First-principles data

crystal; symmetry; method; result; observed
NaBaP₃O₉; P2₁2₁2₁, no. 19; r2SCAN+D4; calculated band gap 6.4 eV; -
Dy₂S₃; Pnma, no. 62; HSE06 hybrid DFT; V/N 21 Å^3/atom; volume = 21.38 Å³/atom (diffraction)